First-principles data

PBEsol predicts that AgCuS (Cmcm) (+1.5% biaxial strain in the (001) plane) (remark: doubtful: it relaxed to a cell whose proportions differ from the given one's by over 8%) has a mean atomic volume of 17.0 Å³/atom. In experiments on unstrained AgCuS (Cmcm), the volume is 18.00 Å³/atom (diffraction).
PET-OMat-S (machine-learned potential) predicts that Ru1 Si2 Zr1 (P4/mmm, no. 123) has a lowest optical phonon frequency at Γ (imaginary shown as negative) of -91.23 cm⁻¹.
PBEsol predicts that Ca122 (I4/mmm, no. 139) (in the unit cell of CaPd2As2) (remark: doubtful) has a total magnetic moment per atom of 0.55 μB/atom.
LDA predicts that Sr3Co2O5Cl2 (I4/mmm) (+1.5% uniaxial strain along [110]) has an electronic DOS in a window of about ±0.4 eV centered on the Fermi energy of 0.585 states/eV per atom and a near-EF spin polarization of -65.82 %.
RPBE gives AgIn (P-6m2) an electronic DOS in a window of about ±0.2 eV centered on the Fermi energy of 0.311 states/eV per atom and a mean carrier speed at the Fermi energy of 11.23 10⁵ m/s.
r2SCAN predicts that Bi1 Ge1 Pd6 (R-3m, no. 166) (biaxially strained by +3% in the (0001) plane) has a strain perpendicular to the (0001) plane of -2.389 %.
PBE gives h-BTO ([0001] axis strained uniaxially by -2%) a mean atomic volume of 13.3 Å³/atom. Experimentally, unstrained BaTiO3 (P63/mmc) has a volume of 13.21 Å³/atom (296 K, diffraction).
PET-OMAD-S (machine-learned potential) predicts that C1 N2 Ta6 (P312, no. 149) (remark: without LO-TO splitting) has a maximum zone-center phonon frequency (no LO-TO splitting) of 691 cm⁻¹.